compound & space group & case & expt. & functional & remark & result \\
\hline
WMo$_2$CrN$_4$ (11$\bar{2}$0) & P$\bar{6}$m2 & 7.0 Å film & - & DFT (r2SCAN) & - & workfunction 4.40 eV \\
NiCu3 & Pmmn & (001) surface, 4.3 Å film & - & EAM (force field) & - & surface energy per unit area 2.28 J/m^2 \\
TlO$_3$Cl (11$\bar{2}$0) & R3m & 8.9 Å film & - & DFT (r2SCAN) & - & E$_{vac}$ − E$_{CBM}$ 2.39 eV \\
SrBeAsH (11$\bar{2}$0) & P3m1 & 9.9 Å film & - & hybrid DFT (HSE06) & - & E$_{vac}$ − E$_{VBM}$ 4.44 eV \\
CdZn$_2$O$_3$ (010) & Cc & 15.1 Å film & - & DFT (r2SCAN) & - & E$_{vac}$ − E$_{VBM}$ 5.69 eV \\
monoclinic RuTiZr₂N₄ & P2₁/m & (010) face, 4.8 Å thick film & - & hybrid DFT (HSE06) & doubtful: it includes the strain energy of another functional's geometry & surface energy per unit area 2.50 J/m^2 \\
Ba$_3$SrS$_2$H$_4$ & Cm & - & - & PET-MAD-S 1.6 (machine-learned potential) & - & transverse sound velocity v$_t$ of the polycrystalline aggregate 2.680 km s⁻¹; Debye temperature derived from elastic moduli 304.1 K \\
La$_2$Rh$_2$In & P4/mbm & - & - & MS-B86bl & doubtful & electronic DOS in a window of about ±0.2 eV centered on the Fermi energy 0.570 states/eV per atom \\
BaTaRhO$_6$ (11$\bar{2}$0) & P312 & 10.5 Å film & - & DFT (LDA) & - & largest local magnetic moment (spin contribution) 0.570 μ_B \\
Zr5CoSb3 & P63/mcm & Cu substituting for Co, 1 in 4 & - & SevenNet-l3i5 (machine-learned potential) & - & ΔE$_{sub}$ -0.23 eV \\
V$_5$Cr & Cmmm & point defect v$_{\mathrm{V}}^{0}$ (site 1 of 3), 24-atom cell, Cr-rich & - & DFT (r2SCAN) & - & E$_{form}$ 3.66 eV \\
Co$_6$Pd (11$\bar{2}$0) & R$\bar{3}$m & 3.8 Å film & - & DFT (r2SCAN) & - & electronic DOS in a window of about ±0.2 eV centered on the Fermi energy 1.002 states/eV per atom; electron spin polarization in an energy window around E$_F$ -71.64 %; largest local magnetic moment (spin contribution) 2.194 μ_B \\
Fr$_2$NiCl$_6$ & Fm$\bar{3}$m & point defect Cu$_{\mathrm{i}}^{0}$, 36-atom cell & - & PBEsol+SOC & doubtful: the moment doesn't fit the electron count, so bands are partly filled on this k-mesh & total magnetic moment per cell 2.232 μ_B; largest local magnetic moment (spin contribution) 0.483 μ_B; max. abs. orbital moment on a single atom 0.110 μ_B \\
Fe$_3$Pt$_4$Ni$_2$ (100) & C2/m & 7.8 Å film & - & DFT (PBEsol) & - & electronic DOS in a window of about ±0.2 eV centered on the Fermi energy 1.080 states/eV per atom; largest local magnetic moment (spin contribution) 3.070 μ_B \\
Te2O3F2 & P-1 & - & - & HSE06+D3 & - & cell volume per atom 15.0 Å^3/atom \\
scheelite-type ScVO$_4$ & - & point defect W$_{\mathrm{V}}$, 1 in 8 & undoped ScVO4 (I41/amd): optical gap = 3.49 eV (77 K, lowest band of the luminescence excitation spectrum) & DD-RSH-CAM & doubtful & calculated largest spacing between adjacent energy levels near the Fermi level 3.770 eV \\
Y$_2$CSe & R$\bar{3}$m & - & - & DFT (r2SCAN) & - & incompressibility 103 GPa \\
In$_2$HfSe$_3$ & P2$_1$/m & - & - & r2SCAN+rVV10 & - & effective mass of electrons 0.54 m0 \\
Mg$_2$YGe$_2$ & I4/mmm & - & - & DFT (PBEsol) & - & electronic DOS in a window of about ±0.4 eV centered on the Fermi energy 0.400 states/eV per atom \\
Sc$_2$In$_2$GaN$_5$ (010) & Immm & 9.1 Å film & - & DFT (r2SCAN) & - & E$_{vac}$ − E$_{VBM}$ 4.27 eV \\
BaSrSbI (11$\bar{2}$0) & R3m & 7.3 Å film & - & hybrid DFT (HSE06) & - & calculated minimum vertical band gap 1.199 eV \\
HfZrNb$_2$Si$_2$ (100) & I4mm & 5.7 Å film & - & r2SCAN+SOC & doubtful: it includes the strain energy of another functional's geometry & surface energy per unit area 2.47 J/m^2 \\
In3Ga2P2As3 & Cm & - & - & PBE0 & - & calculated band gap 1.23 eV \\
ScPt$_2$Zn$_2$Ga$_2$ (0001) & R$\bar{3}$m & 6.9 Å film & - & r2SCAN+SOC & - & electronic DOS in a window of about ±0.2 eV centered on the Fermi energy 0.486 states/eV per atom \\